DFT results

monoclinic CsAs<sub>3</sub>O<sub>8</sub> (C2/c); r²SCAN; ε<sub>elec</sub> from r2SCAN 3.04
lepidocrocite (FeO2H) (Cmcm); r²SCAN+U; largest atom-resolved magnetic moment 3.96 Bohr magnetons; saturation magnetic polarisation J<sub>s</sub> 0.00 T; magnetic energy difference ΔE = E<sub>other</sub> − E<sub>FM</sub> (lowest-energy other order) -110 meV per magnetic atom [experiment: FeO2H (α (goethite), Pnma): ordered moment 4 μB (for Fe); FeO2H (goethite, Pnma): saturation magnetisation 0.0025 T (weak moment from uncompensated spins at vacancies)]
orthorhombic MoAl<sub>2</sub> intermetallic (Cmcm), (010) surface plane; r²SCAN; surface energy 1.83 J/m2
ScRhAl5 (P4/mmm), interstitial F; MS2; interstitial fluorine binding energy 2.36 eV; V(host + one F atom) − V(host) 9.0 Å³; change in total cell magnetisation on addition of one fluorine atom 0.00 Bohr magnetons
monoclinic Y<sub>15</sub>TiO<sub>32</sub> (Cm); r²SCAN; shear modulus of elasticity 52 GPa; E-modulus 140 GPa
tetragonal zirconium palladium silicide (ZrPd<sub>5</sub>Si) (P4/mmm); r²SCAN; calculated band gap 0.00 eV
orthorhombic bismuth indium sulfide (BiInS<sub>3</sub>) (Pnma); HSE06+D3; calculated band gap 2.12 eV [experiment: BiInS3 (Pnma): band gap 1.3 eV (film, 500 nm, optical absorption)]
monoclinic In<sub>3</sub>AsTe<sub>3</sub>(10-1) surface (Cm); r²SCAN+rVV10 (remark: perhaps lowered by a distortion); surface energy 0.51 J/m2